Simulation summary

Within DFT-HSE06, ZnN6 (space group C2) is found to have a computed smallest direct gap of 5.034 eV. Within B3LYP, rock-salt CaO (space group Fm-3m) (+5.4% shear strain between [110] and [001]) is found to have a computed smallest direct gap of 5.950 eV, an energy relative to the unstrained cell of 10.54 meV/atom and a shear stress of 4.326 GPa. When unstrained CaO (Fm-3m) is measured, the smallest direct gap is 7.08 eV (assigned to Γ though others put the least direct gap at X, at an unstated temperature). Within DFT (LDA), KLi2SbS4 (space group I-42m) (+1.5% shear deformation between [110] and [001]) is found to have a computed smallest direct gap of 2.066 eV. Within MS1, TiPtSi (space group F-43m) is found to have a computed smallest direct gap of 2.097 eV.